Calculated properties

Within PET-OMat-S (machine-learned potential), ScPtAu [I4mm] is found to have a second-order elastic constant C44 of 49.65 GPa and a Poisson's ratio νH in the Hill approximation of 0.367.
Nb3Cr [#71] was studied in HSE06, where its density of states within about 0.2 eV of the Fermi energy equals 0.693 states/eV per atom and its mean carrier speed at the Fermi energy equals 4.712 10⁵ m/s.
Within r2SCAN, Sc2Co5NiB4 [#65] is found to have a calculated band gap of 0.00 eV.
Within PBEsol, YAgS2 [#10] is found to have an ε(0) of 14.7.
CaHfN2 [#129] was studied in HSE06, where its bulk modulus equals 128 GPa.
Within SevenNet-l3i5 (machine-learned potential), MgHg5Se4Te2 [#157] is found to have a volume per atom of 32.5 Å³/atom.
B1 InN (ε_[110] = +1.5%, uniaxial) was studied in r2SCAN, where its volume per atom equals 12.7 Å³/atom. Experimentally, unstrained InN (P63mc) has a volume of 15.39 Å³/atom (diffraction).
CaNi4O8 [R-3m] (+1.5% biaxial strain in the (0001) plane) was studied in PBEsol+DMFT, where its largest screened d-shell local moment in the paramagnetic phase equals 1.781 μB and its maximum short-time (τ = 0) d-shell moment equals 1.847 μB.
Within PBEsol, Ga3B4P7 [#119] (biaxially strained by -1% in the (100) plane) is found to have a strain-induced change in total energy of 2.800 meV atom⁻¹ and an average in-plane normal stress (+ tensile, − compressive) of -3.053 GPa.
Within PET-OMat-S (machine-learned potential), Ti5Pd3 [#123] is found to have a bulk modulus of 137 GPa.
Within HSE06, Rb2Cu2HfS4 [#21] (ε_[001] = +3%, uniaxial) is found to have a cell parameter a of 5.745 Å, a unit-cell edge length b of 13.41 Å, a cell parameter along the c axis of 5.939 Å, a mass density of 4.391 g/cm3, a mean distance to the closest neighbouring atom of 2.643 Å and a shortest Hf nearest-neighbour distance of 2.381 Å.
Within MS0, WCo2 [Fd-3m] is found to have a volume per atom of 12.1 Å³/atom.
Within B1WC, Ga4NAs2Sb [#121] is found to have a calculated minimum vertical band gap of 1.210 eV.
Within HSE06, RbCs4AuP2 [#166] is found to have a calculated band gap of 1.28 eV.
Within HSE06, Ni2Cu3 [#12] is found to have a lowest zone-center optical phonon frequency (negative if imaginary) of 166.6 cm⁻¹.
Within HSE03, ScInAl2N4 [C2/m] (at 6 GPa) is found to have a calculated band gap of 2.97 eV.
AlB3P2As2 [P3m1] (+2% biaxial strain in the (0001) plane, other dimensions held) was studied in r2SCAN, where its density of states within about 0.2 eV of the Fermi energy equals 0.067 states/eV per atom, its strain-induced change in total energy equals 9.906 meV atom⁻¹ and its average in-plane normal stress (+ tensile, − compressive) equals 5.324 GPa.
Within MN15, MgZn2SeTe2 [Imm2] is found to have a calculated minimum vertical band gap of 3.521 eV.
Within r2SCAN, Ba3SrSi8 [#155] is found to have a mass density of 4.021 g/cm3, a mean distance to the closest neighbouring atom of 2.736 Å, a cell parameter a of 9.439 Å, a cell parameter along the c axis of 11.63 Å, an average nearest-neighbor distance around Ba (CN = 8) of 3.387 Å and an average nearest-neighbor distance around Sr (CN = 8) of 3.334 Å.
Within MACE-MPA-0 (machine-learned potential), Zn3SO2 [#6] is found to have an E_form of -1.23 eV atom⁻¹.
Within PBEsol, NaScAg2Cl6 [R3] (-0.75% biaxial strain in the (0001) plane) is found to have a volume per atom of 23.1 Å³/atom.
LiSb3O4I2 [#38] was studied in PBEsol, where its lowest zone-center optical phonon frequency (negative if imaginary) equals 58.06 cm⁻¹, its orientationally averaged electronic relative permittivity εr,∞ equals 7.803 and its polarization-averaged long-wavelength refractive index equals 2.793.
Within DD-RSH-CAM, Ga2AlN3 [#119] (biaxially strained by -2.25% in the (110) plane, cell otherwise fixed) is found to have a calculated band gap of 4.70 eV. In the lab, Ga2AlN3 (alloy, P63mc) shows a band gap of 4.09 eV (film, photoluminescence peak).
Within LDA, YCu3Zn2 [Cmmm] is found to have a density of states within about 0.2 eV of the Fermi energy of 0.557 states/eV per atom.